When Cs2NaRhCl6 (Fm-3m) is calculated with PET-OMat-S (machine-learned potential), the volume is 29 Å3/atom.
We ran optB86b-vdW on orthorhombic TiNbGaAl (Pmmm) and found that its D(E) averaged from about 0.2 eV below to about 0.2 eV above EF is 0.565 states/eV per atom and its mean magnitude of the group velocity on the Fermi surface is 4.742 10⁵ m/s.
When monoclinic IrAg2Cu3 (P2/m) is calculated with r²SCAN, the D(E) averaged from about 0.2 eV below to about 0.2 eV above EF is 0.572 states/eV per atom.
We ran r²SCAN on trigonal W2MoSnC4 (P3m1) and found that its D(E) averaged from about 0.2 eV below to about 0.2 eV above EF is 0.348 states/eV per atom.
We ran DFT-LDA on trigonal In2Ga2As3Sb (P3m1) (-0.5% (0001) biaxial strain) and found that its E_strain is 0.515 meV per atom and its average in-plane stress (tensile positive) is -0.639 GPa.
When RuRh3Pt4 (P4/mmm) (on the lattice of RuRh3Al4) is calculated with r²SCAN, the D(E) averaged from about 0.2 eV below to about 0.2 eV above EF is 1.169 states/eV per atom.
We ran r2SCAN-L on monoclinic Ag2HgGeS3Te (Cm) and found that its formation enthalpy is -0.2 eV per atom.
We ran DD-PBE0 on rhombohedral AlBN2 (R3m) and found that its theoretical bandgap energy is 4.8 eV.
We ran r²SCAN on rhombohedral CdAlBiTe (R3m) and found that its Debye temperature ΘD from the average sound velocity is 189.4 K.
When cubic TiMo2Mn (F-43m) (lattice fixed to that of WMo2Mn) is calculated with GGA-PBEsol (remark: without LO-TO splitting), the maximum zone-center phonon frequency (no LO-TO splitting) is 286 cm^-1.
We ran PET-MAD-S 1.6 (machine-learned potential) on tetragonal W2Nb2GeSi7 (P4mm) and found that its arithmetic mean of the Voigt and Reuss shear moduli is 159.6 GPa, its Hill-averaged Young's modulus is 367.5 GPa, its C11 is 319.1 GPa, its C12 is 95.13 GPa, its C13 is 81.82 GPa and its C33 is 434.1 GPa.
We ran GGA-PBEsol on rhombohedral ordered Mg0.25Zn0.75O (R-3m) and found that its theoretical smallest direct gap is 1.550 eV. Experiment gives Mg0.25Zn0.75O (alloy, wurtzite, P63mc) a band gap of 3.8 eV (film, 300 K, optical absorption).
When rhombohedral SnSb2S2Te2 (R3m) (ε_[1-100] = +1.6%, uniaxial) is calculated with rVV10, the volume is 30 Å3/atom.
We ran TM on CsAgBr2 (R-3m) (remark: doubtful) and found that its harmonic average of the effective mass of holes over crystal directions is 1.073 mₑ.
We ran RS-DDH on tetragonal aluminium phosphide (AlP) (P42/mnm) (+0.5% (100) biaxial strain) and found that its theoretical bandgap energy is 2.5 eV. As measured, unstrained AlP (phase not stated) has a band gap of 2.5 eV (indirect, at low temperature).
When AgSnGaF6 (P312) (on the lattice of NaSnGaF6) is calculated with GGA-PBEsol (remark: without LO-TO splitting), the maximum zone-center phonon frequency (no LO-TO splitting) is 509 cm^-1.
When rhombohedral ordered CuS0.8Te0.2 (R3m) is calculated with MACE-MPA-0 (machine-learned potential), the formation enthalpy is -0.2 eV per atom.
We ran DFT-LDA on tetragonal MoPt2Ag (P4/mmm) and found that its volume is 15 Å3/atom.
When monoclinic MgZn2SeTeS (Cm) is calculated with HSE, the volume is 25 Å3/atom.
When tetragonal WRuAg2 (I-4m2) is calculated with r²SCAN, the volume is 15 Å3/atom.
We ran r²SCAN on B2 CoFe (Pm-3m) and found that its D(E) averaged from about 0.4 eV below to about 0.4 eV above EF is 0.432 states/eV per atom, its spin polarization ratio near the Fermi energy is -37.55 % and its highest spin magnetic moment among all atomic sites is 3.099 μ_B. As measured, it has an ordered moment of 3 μB (B2, for Fe, ordered alloy, approximate value, polarised neutron diffraction).
When monoclinic bismuth tetroxide (BiO2) (C2/c) (ε_[100] = -0.8%, uniaxial) is calculated with HSE, the lowest zone-centre optic mode frequency (negative when imaginary) is 59.01 cm^-1.
When orthorhombic Ta4NiPd5 (Cmmm) is calculated with PET-OMat-S (machine-learned potential), the B0 is 182 GPa.
We ran r²SCAN on trigonal V5W4 (P-3m1) and found that its volume is 14 Å3/atom.